{"compound": "B20 MnSi", "space_group": "P213", "system": "(001) surface, 8.9 Å film", "method": "WC", "density of states within about 0.2 eV of the Fermi energy [states/eV per atom]": 0.540, "degree of spin polarisation around EF [%]": -38.53, "largest on-site spin moment [μ_B]": 2.934}
{"compound": "ReSTe", "space_group": "F-43m", "system": "(001) surface, 5.0 Å film", "method": "DFT-r2SCAN", "nearest-neighbor distance averaged over all atoms [Å]": 2.456, "extent of the slab's atomic coordinates along the surface normal [Å]": 3.349, "minimum nearest-neighbour distance [Å]": 2.301}
{"compound": "Bi4SeS4Te", "space_group": "Cm", "method": "PBE+D3(BJ)", "E_form [eV atom⁻¹]": -0.4}
{"compound": "CuPbO2", "space_group": "P4mm", "system": "2D form, thickness of 2 layers", "method": "rev-vdW-DF2", "density of states within about 0.2 eV of the Fermi energy [states/eV per atom]": 0.259}
{"compound": "Ag2Na2OTe (100) surface", "space_group": "Cmm2", "system": "t_film = 8.2 Å", "method": "DFT-PBE", "nearest-neighbor distance averaged over all atoms [Å]": 2.236, "extent of the slab's atomic coordinates along the surface normal [Å]": 4.897, "minimum nearest-neighbour distance [Å]": 2.102}
{"compound": "MoVS2Se2", "space_group": "P3m1", "method": "optB86b-vdW", "density of states within about 0.4 eV of the Fermi energy [states/eV per atom]": 0.296, "degree of spin polarisation around EF [%]": -19.87, "largest on-site spin moment [μ_B]": 0.774}
{"compound": "Bi2O2Se (101) surface", "space_group": "I4/mmm", "system": "t_film = 11.1 Å", "method": "DFT-PBEsol", "surface formation energy [J/m2]": 0.5}
{"compound": "ordered ZnSe0.25S0.75", "space_group": "P-43m", "method": "DFT-PBEsol", "static k value": 9}
{"compound": "HfZrCN", "space_group": "R3m", "method": "DFT-PBEsol", "unit cell dimension a [Å]": 3.240, "lattice constant c [Å]": 15.89}
{"compound": "Cu2Zn (100) surface", "space_group": "I4/mmm", "system": "t_film = 3.9 Å", "method": "WC", "remark": "doubtful: it includes the strain energy of another functional's geometry", "surface formation energy [J/m2]": 1.7}
{"compound": "Ru", "method": "DFT-PBE", "volume per atom [Å³ per atom]": 14, "expt.": "volume = 13.55 Å³/atom (diffraction)"}
{"compound": "ScN", "system": "film, in (110) orientation,, t ≈ 10 Å, outermost Sc atoms replaced with Ta", "method": "DFT-PBEsol", "nearest-neighbor distance averaged over all atoms [Å]": 2.137, "thickness between the outermost atoms [Å]": 7.748, "nearest-neighbour separation between a substitutional atom and the host film [Å]": 2.062}
{"compound": "Co (111) surface", "space_group": "Fm-3m", "system": "t_film = 6.1 Å", "method": "DFT-PBE", "net spin moment [μB/atom]": 1.8}
{"compound": "rock salt NbC", "space_group": "Fm-3m", "system": "hafnium-for-niobium substitution, 1/16 substitution", "method": "DFT-r2SCAN", "ΔE_sub [eV]": -0.9}
{"compound": "TiTaAl4 (010) surface", "space_group": "Amm2", "system": "t_film = 5.9 Å", "method": "DFT-PBEsol", "remark": "doubtful: it includes the strain energy of another functional's geometry", "surface formation energy [J/m2]": 2.1}
{"compound": "rhombohedral CrBr3", "system": "2D form, 1-layer-thick film", "method": "rev-vdW-DF2", "net spin moment [μB/atom]": 0.8}
{"compound": "ordered Sn0.5Si0.5O2", "space_group": "Cmmm", "system": "bismuth-for-tin substitution, 1/4 substitution", "method": "PET-OMat-S (machine-learned potential)", "ΔE_sub [eV]": 3.2}
{"compound": "TiVRuC", "space_group": "P-3m1", "method": "DFT-PBEsol", "density of states within about 0.4 eV of the Fermi energy [states/eV per atom]": 0.693}
{"compound": "ordered AlP0.8As0.2", "space_group": "I-4", "method": "DFT (LDA)", "remark": "doubtful", "electron band mass [m_0]": 0.32}
{"compound": "Heusler-type Mn3Si (110) surface", "system": "t_film = 6.0 Å", "method": "DFT-PBE", "E_vac − EF [eV]": 4.6}
{"compound": "Sc2InAl3Mg3O12", "space_group": "Cm", "method": "DFT-r2SCAN", "remark": "doubtful", "hole effective mass mh* harmonically averaged over directions [m_0]": 2.378}
{"compound": "TiTaGeSi3", "space_group": "C2", "method": "MACE-MPA-0 (machine-learned potential)", "remark": "without LO-TO splitting", "ω_max(Γ) [1/cm]": 365}
{"compound": "GeSb2Se4", "space_group": "R3m", "method": "PET-MAD-S 1.6 (machine-learned potential)", "remark": "doubtful: it includes the strain energy of another functional's geometry", "E_form [eV atom⁻¹]": -0.2}
{"compound": "ordered NiGa0.5Al0.5", "space_group": "P4/mmm", "method": "DFT-PBE", "density of states within about 0.4 eV of the Fermi energy [states/eV per atom]": 0.446}